{"formula": "YRhC2", "sg": "Amm2", "case": "+1% uniaxial strain along [010]", "xc": "r2SCAN", "lattice parameter a [Å]": 3.515, "b [Å]": 4.712, "c [Å]": 6.454, "calculated density [g cm⁻³]": 6.704, "mean nearest-neighbor separation [Å]": 1.870, "shortest center-to-vertex distance in the Rh coordination polyhedron [Å]": 2.070}
{"formula": "Ti2TaZn", "sg": "P4/mmm", "xc": "PBEsol", "lattice parameter a [Å]": 3.228, "c [Å]": 6.156, "calculated density [g cm⁻³]": 8.855, "mean nearest-neighbor separation [Å]": 2.752}
{"formula": "SrIn2O4", "sg": "Pnma", "case": "+0.8% biaxial strain in the (001) plane", "measured": "SrIn2O4 (Pnma): a = 9.809, b = 3.265, c = 11.449 Å (diffraction, on the paper's own axes)", "xc": "r2SCAN", "lattice parameter a [Å]": 9.930, "b [Å]": 3.302, "c [Å]": 11.46, "calculated density [g cm⁻³]": 6.741, "mean nearest-neighbor separation [Å]": 2.226, "shortest center-to-vertex distance in the Sr coordination polyhedron [Å]": 2.549}
{"formula": "RaCd₂Sb₂", "sg": "P3̄m1", "case": "at 2 gigapascals", "xc": "HSE06", "lattice parameter a [Å]": 4.776, "c [Å]": 8.210, "calculated density [g cm⁻³]": 7.110, "mean nearest-neighbor separation [Å]": 3.012, "shortest center-to-vertex distance in the Sb coordination polyhedron [Å]": 2.883, "maximum first-shell bond length around antimony [Å]": 2.961}